Calculated properties

| compound | space group | functional | θD^el [K] | lab value |
|---|---|---|---|---|
| InGaP2 | P3m1 | DFT (PBEsol) | 345.8 | - |
| Al8P3As5 | P2 | GFN1-xTB (tight binding) | 374.2 | - |
| CoN | F-43m, #216 | DFT (PBEsol) | 464.2 | - |
| In5P2As3 | C2, #5 | PET-OMat-S+D3(BJ) (machine-learned potential) | 254.8 | - |
| Al5P4As | Imm2, #44 | SevenNet-l3i5 (machine-learned potential) | 467.2 | - |
| ScSiGeNbO8 | I-4m2, #119 | DFT-LDA | 687.6 | - |
| alpha-Fe | - | DFT (PBEsol) | 519.8 | Debye temperature 470 K (compiled low-temperature limit) |
| Al2AsP | P21/m | PET-MAD-S 1.6 (machine-learned potential) | 425.2 | - |
| wurtzite AlSb | P63mc | DFT (r2SCAN) | 295.0 | AlSb (F-43m): Debye temperature 292 K (referred to 0 K) |
| delta′-NbN | P63/mmc | DFT (PBE) | 704.5 | NbN (hexagonal epsilon-NbN, P63/mmc): Debye temperature 738 K (ceramic, 300 K, from elastic constants, ultrasonic interferometry) |
| NbNi3 | Pm-3m, #221 | DFT (PBE) | 278.9 | - |
| MgF2 | Pbcn, #60 | revPBE+D3 | 557.1 | MgF2 (tetragonal, P42/mnm): Debye temperature 535 K (single crystal) |
| CuPt-ordered InAlP2 | R3m | DFT (PBEsol) | 374.5 | - |
| Zr2CP | P4/mmm | DFT (r2SCAN) | 589.0 | - |
| Mg2SnSiO6 | Cm, #8 | DFT (PBEsol) | 484.0 | - |
| Ga5BP6 | Cm, #8 | GFN1-xTB (tight binding) | 411.3 | - |